Si2CGe(11-20) surface (space group R3m), d_slab = 7.1 Å / PW91 / work function 4.57 eV
TaWMo3(0 1 0) surface (space group Cm), d_slab = 8.9 Å / r2SCAN / work function 4.64 eV
Si3Sn2Ge (space group Cm) / PET-OMat-S (machine-learned potential) / formation energy 0.11 eV/atom
Na2Li4InSb (space group R-3m), (10-10) surface, 4.2 Å film / PBEsol / mean distance to the nearest neighbour 2.820 Å / distance between the film's outermost nuclei 5.719 Å / shortest distance between two atoms 2.673 Å
Cu2WS2Se2 (space group Fmm2), two-dimensional structure, 1L nanosheet / rev-vdW-DF2 (remark: doubtful) / ionization energy 5.67 eV
BP (space group Fm-3m) / PBE / volume 10.1 Å³/atom; vs experiment: BP (F-43m): volume = 11.68 Å³/atom (diffraction)
novgorodovaite (CaCH2O3Cl), Se_Cl defect, on 1 of 4 sublattice sites / r2SCAN / lattice constant a 9.905 Å / lattice constant b 7.309 Å / lattice constant c 6.918 Å / mean distance from the doped site to its 2 nearest neighbours 2.246 Å / change in volume per atom 1.637 %
MgHgZn2S4(11-20) surface (space group P3m1), d_slab = 9.8 Å / revPBE (remark: doubtful: it includes the strain energy of another functional's geometry) / surface energy 0.21 J/m2
V3CrO4Br4, two-dimensional structure / PBE / work function 5.11 eV
HfZrSi2O8 (space group I-4m2), Hf_Si (q = 0) defect (site 1 of 2), 36-atom supercell, elemental reference states / PBEsol (remark: doubtful) / formation energy 1.18 eV
VMoC2 (space group R-3m) / PET-OMAD-S (machine-learned potential) / volume 9.5 Å³/atom
TaNbC2(11-20) surface (space group R-3m), d_slab = 4.7 Å / PBEsol / mean distance to the nearest neighbour 2.162 Å / distance between the film's outermost nuclei 3.159 Å / shortest distance between two atoms 2.107 Å
wurtzite ZnS (space group P63mc), (10-10) surface, 16.2 Å film / PBE / electron affinity 3.43 eV; vs experiment: ZnS (zincblende, F-43m): electron affinity = 3.9 eV
RuRh(0 0 1) surface (space group C2/m), d_slab = 16.5 Å / SevenNet-0 (machine-learned potential) / surface energy 2.20 J/m2
Al3PAs2(11-20) surface (space group P3m1), d_slab = 6.0 Å / PBE+D3 / electron affinity 5.05 eV
hafnium silicate (HfSiO4) (space group Cmmm), (0 1 0) slab, d_slab = 13.1 Å / SevenNet-0 (machine-learned potential) / surface energy 1.10 J/m2